First-principles data

According to HISS, Zn2Mg2Sr (I4/mmm) has a density of states within about 0.2 eV of the Fermi energy of 0.485 states/eV per atom.
According to PET-OMat-S (machine-learned potential), Al4N3P (Cm) has a K0 of 143 GPa.
At the r²SCAN level, PdBaO3 (Pm-3m) shows an E_f of -1.53 eV atom⁻¹.
When ScTe (P63/mmc) at ambient pressure is measured, the volume is 24.71 Å³/atom (293 K, diffraction). At the r²SCAN level, ScTe (scandium monotelluride) (P63/mmc) (external pressure of 3 GPa) shows a volume of 24.4 Å^3/atom.
In the lab, unstrained Mg2Si (antifluorite, Fm-3m) shows a band gap of 0.78 eV. At the GLLB-SC level, Mg2Si (dimagnesium silicide) (Fm-3m) (+1% uniaxial deformation along [111]) shows a calculated bandgap of 0.62 eV.
At the PBEsol level, Be4CdSSe4 (I-4m2) shows an E_f of -0.76 eV atom⁻¹.
According to LDA, Nb4TaHfN6 (P-6m2) has a density of states within about 0.4 eV of the Fermi energy of 0.246 states/eV per atom.
At the HSE06 level, Zn3CdSe3Te (P3m1) shows a volume of 26.0 Å^3/atom.
At the HSE03 level, CoZn2MnSe4 (P-42m) (+1.5% uniaxial deformation along [001]) shows a volume of 24.5 Å^3/atom.
According to LDA, Mo2SSe2Te (P3m1) has a density of states within about 0.2 eV of the Fermi energy of 0.404 states/eV per atom.
At the r²SCAN level, Li2TaBiO6 (R3) shows an εs of 28.6.
According to revTPSS, Cd4SeTe3 (P3m1) has a calculated minimum direct band gap of 0.574 eV.
At the PBEsol level, Na2BaSrBi2 (P-4m2) shows an E_f of -0.69 eV atom⁻¹.
According to PET-OMat-S (machine-learned potential), Co4PdPt (F-43m) has a polycrystalline shear modulus in the Voigt-Reuss-Hill approximation of 71.44 GPa, a Hill-averaged Young's modulus of 187.9 GPa, an elastic tensor component C11 of 246.5 GPa, an elastic tensor component C12 of 131.0 GPa, an elastic tensor component C44 of 82.33 GPa and a max. Γ phonon freq. (computed cell) of 363.2 cm-1.
According to r²SCAN, AlRbBrCl5 (P1) has a volume of 34.1 Å^3/atom.
According to SG4, RhRuTa2 (Fm-3m) has an E_f of -0.24 eV atom⁻¹.
According to PET-OMAD-S (machine-learned potential), NbYN2 (P63/mmc) (+3% isotropic strain within the (0001) plane) has a volume of 12.5 Å^3/atom.
In experiments on unstrained AgGaS2 (I-42d), the volume is 21.30 Å³/atom (diffraction). According to MS0, chalcopyrite AGS (I-42d) (-3% isotropic strain within the (001) plane) has a volume of 21.1 Å^3/atom.
As measured, Zn3CdO4 (alloy, P63mc) has a band gap of 2.46 eV (film, near-band-edge luminescence). At the HSE06 level, Zn3CdO4 (R3m) shows a calculated minimum direct band gap of 1.637 eV.
According to r²SCAN, Ti4Te3Se (C2) (remark: without LO-TO splitting) has a highest-frequency Γ mode without LO–TO splitting of 271 cm-1.
At the r²SCAN level, Mo9TiTa2 (Immm) shows a volume of 15.9 Å^3/atom.
At the r²SCAN level, CdZn5S4Se2 (P3m1) (at 2 GPa) shows a lowest Γ-point phonon frequency excluding acoustic modes (imaginary reported as negative) of 29.60 cm-1, a one-third of the trace of the high-frequency dielectric tensor of 5.761, a mean long-wavelength refractive index of 2.400 and a Δn (ne − no) of 0.019.
According to PBEsol, Au2AgZn (P4/mmm) has a density of states within about 0.2 eV of the Fermi energy of 0.272 states/eV per atom, an average Fermi velocity of 11.79 10⁵ m/s, a polycrystalline shear modulus in the Voigt-Reuss-Hill approximation of 26.67 GPa, a Hill-averaged Young's modulus of 75.37 GPa, an elastic tensor component C11 of 169.4 GPa and an elastic tensor component C12 of 122.7 GPa.
According to PBEsol, K2HfRuO6 (Fm-3m) (remark: doubtful) has a volume of 12.5 Å^3/atom.